compound, space group, case, theory, remark, result, measured
orthorhombic GeSe, -, "two-dimensional crystal, N = 3 layers", HSE06@PBE, -, ionization potential (IP) 4.8 eV, "GeSe (orthorhombic (GeS-type, Pnma)): ionisation energy 5.47 eV (photoemission)"
PbSnI6 (lead tin iodide), R3, "two-dimensional crystal, N = 2 layers", rev-vdW-DF2, -, electron affinity χ 5.6 eV, -
YAl2 intermetallic, Fd-3m, "neutral Y monovacancy (VY), in the aluminum-rich limit, using a cell of 24 atoms", PET-OMat-S (machine-learned potential), -, ΔEf 0.8 eV, -
MoSe2 (molybdenum selenide), -, "P at the Se position (PSe) in a sheet, dopant: P, 12.5%", PBEsol, doubtful, workfunction 5.5 eV, -